Within LDA, ordered ZrPtS$_{0.5}$Se$_{3.5}$ in P3m1, trigonal (keeping the Ti$_{2}$Pt$_{2}$SSe$_{7}$ lattice) is found to have a density of states within about 0.4 eV of the Fermi energy of 0.201 states/eV per atom.

Within EAM (force field), TiCuAl2 in R3m (remark: without LO-TO splitting) is found to have a highest optical phonon frequency at Γ of 292 cm^-1.

Within LDA, ordered W$_{0.5}$Mo$_{0.5}$SSe in P$\bar{6}$m2, hexagonal (uniaxial strain ∥ [1$\bar{1}$00]: +1.5%) is found to have a hole conductivity effective mass (directional harmonic mean) of 0.727 m₀.

ZrTi3Si4 in Pm (+1.8% shear strain between [100] and [010]) was studied in PBE, where its average nearest-neighbour interatomic distance equals 2.506 Å, its shortest Zr–neighbor distance in the first coordination shell equals 2.639 Å and its distance from zirconium to the furthest atom in its first coordination sphere equals 2.874 Å.

Within PBE, ordered Sn$_{0.2}$Ge$_{0.1}$Si$_{0.7}$ in Cm, monoclinic (-2% isotropic strain within the (010) plane) is found to have an a-axis lattice constant of 20.54 Å, a b-axis length of 4.087 Å, a c lattice constant of 5.623 Å, a mass density of 3.704 g/cc, an average nearest-neighbour interatomic distance of 2.394 Å and a shortest Si–neighbor distance in the first coordination shell of 2.337 Å.

zirconium germanate (ZrGeO$_{4}$) in I$\bar{4}$m2, tetragonal was studied in PET-OMAD-S (machine-learned potential) (remark: without LO-TO splitting), where its highest optical phonon frequency at Γ equals 711 cm^-1. In the lab, ZrGeO4 (I41/a) shows a highest zone-centre phonon of 802 cm⁻¹ (powder, Raman spectroscopy).

Li2NiIn in F-43m was studied in LDA, where its density of states within about 0.2 eV of the Fermi energy equals 0.446 states/eV per atom and its average Fermi velocity equals 6.990 10⁵ m/s.

RbAu$_{3}$Se$_{2}$ in P$\bar{3}$m1, trigonal was studied in PBEsol, where its heat of formation equals -0.4 eV per atom.

Within LDA, TiZrO4 in Cmmm (remark: doubtful: it includes the strain energy of another functional's geometry) is found to have an E − E(R$\bar{3}$m) of -63.54 meV/atom.

Co$_{6}$Cu in R$\bar{3}$m, rhombohedral (+2% isotropic strain within the (0001) plane) was studied in PBEsol, where its out-of-plane strain normal to (0001) equals -1.109 %.

Within TPSS, Fe6ZnSi in P2/m is found to have a magnetization M of 1.7 μ_B/atom.

ordered Mg$_{0.5}$Zn$_{0.5}$O in Pmn2$_{1}$, orthorhombic (+0.8% isotropic strain within the (001) plane) was studied in PBE, where its theoretical minimum direct band gap equals 1.798 eV. Experimentally, Mg0.5Zn0.5O (alloy, P63mc) has a band gap of 4.5 eV (film).

Sn4C3Ge in P3m1 was studied in rev-vdW-DF2, where its heat of formation equals 0.8 eV per atom.

Within PBEsol, AgCu2Sn in P3m1 is found to have a mass density of 8.999 g/cc, an average nearest-neighbour interatomic distance of 2.589 Å, an a-axis lattice constant of 2.985 Å, a c lattice constant of 8.455 Å and an avg. NN distance at the Sn site (12 neighbors) of 2.945 Å.

PbSnSbBi in R3m, rhombohedral was studied in WC, where its density of states within about 0.2 eV of the Fermi energy equals 0.532 states/eV per atom and its average Fermi velocity equals 6.522 10⁵ m/s.

IrNi$_{7}$Ge$_{2}$Si$_{6}$ in Pm, monoclinic ((001) plane strained biaxially by +3%, remaining dimensions unchanged) was studied in PBE, where its average nearest-neighbour interatomic distance equals 2.352 Å, its shortest Ni–neighbor distance in the first coordination shell equals 2.307 Å and its distance from nickel to the furthest atom in its first coordination sphere equals 2.927 Å.

Within rev-vdW-DF2, TiSSe in P$\bar{6}$m2, hexagonal (P$\bar{6}$m2 ordered phase, 50% dissimilar pairs) (remark: doubtful) is found to have a density of states within about 0.4 eV of the Fermi energy of 0.383 states/eV per atom.

orthorhombic zinc germanium nitride (+3% isotropic strain within the (001) plane) was studied in MACE-MPA-0 (machine-learned potential), where its mean atomic volume equals 12 Å³/atom. Measurements on unstrained ZnGeN2 (Pna21) find a volume of 11.40 Å³/atom (diffraction).

Within PET-OMAD-S (machine-learned potential), Sn$_{2}$Zr$_{3}$CGe$_{4}$ in Imm2, orthorhombic (remark: without LO-TO splitting) is found to have a highest optical phonon frequency at Γ of 500 cm^-1.

SrMg$_{3}$ in P6$_{3}$/mmc, hexagonal (+2.25% isotropic strain within the (0001) plane) was studied in PBE, where its theoretical E$_{gap}$ equals 0.0 eV.

ScAgO$_{3}$ in P6$_{3}$cm, hexagonal (under 2 GPa) was studied in revPBE, where its theoretical E$_{gap}$ equals 0.0 eV.

NbSSe in P3m1 was studied in PBE+D3(BJ) (remark: doubtful), where its density of states within about 0.4 eV of the Fermi energy equals 0.699 states/eV per atom.

Ga$_{5}$AlP$_{6}$ in P3m1, trigonal was studied in PBE, where its hole conductivity effective mass (directional harmonic mean) equals 0.267 m₀.

cubic double perovskite barium zinc tungstate was studied in PBEsol, where its lowest Γ-point phonon frequency excluding acoustic modes (imaginary reported as negative) equals 102.1 cm^-1, its average high-frequency dielectric constant equals 4.995, its directionally averaged long-wavelength refractive index equals 2.235 and its Δn (n$_{e}$ − n$_{o}$) equals 0.000.

Within LDA, PtPdSi$_{2}$ in P2$_{1}$/m, monoclinic is found to have an a-axis lattice constant of 5.532 Å, a b-axis length of 3.545 Å, a c lattice constant of 5.939 Å, a mass density of 10.20 g/cc and an average nearest-neighbour interatomic distance of 2.414 Å.

Within PBE, Tm2VCo5B2 in P4/mbm is found to have a heat of formation of -0.4 eV per atom.

Within PBE, NaBiSe$_{2}$ in Imma, orthorhombic is found to have an energy relative to the ordered R$\bar{3}$m structure of 63.43 meV/atom.

Within MACE-MPA-0 (machine-learned potential), thallium gallium telluride (TlGaTe$_{2}$) in I4/mcm, tetragonal (remark: without LO-TO splitting) is found to have a highest optical phonon frequency at Γ of 205 cm^-1.

Within SCAN, AlB2-type tantalum diboride in P6/mmm, hexagonal is found to have a mean atomic volume of 9 Å³/atom. Measurements on it find a volume of 8.93 Å³/atom (diffraction).

Li$_{2}$SeO$_{3}$ in Cc, monoclinic was studied in LDA, where its bulk modulus equals 60 GPa.

Within r2SCAN, PtAuSn$_{8}$ in C222, orthorhombic (remark: doubtful: it includes the strain energy of another functional's geometry) is found to have a heat of formation of -0.1 eV per atom.

Within PBE, sodium bismuth sulfide (NaBiS$_{2}$) in R$\bar{3}$m, rhombohedral (-1% isotropic strain within the (0001) plane) is found to have an out-of-plane strain normal to (0001) of 0.805 %.